First-principles data

formula & measured & functional & bulk modulus [GPa] \\
\hline
NaCl-type HgS & HgS (cinnabar, P3121): bulk modulus = 19.4 GPa (powder, compressibility data) & rev-vdW-DF2 & 74 \\